Calculated properties

alpha-quartz silica | rSCAN | theoretical smallest direct gap 6.869 eV [experiment: SiO2 (P42/mnm): optical gap 8.75 eV (single crystal, 290 K, optical absorption threshold)]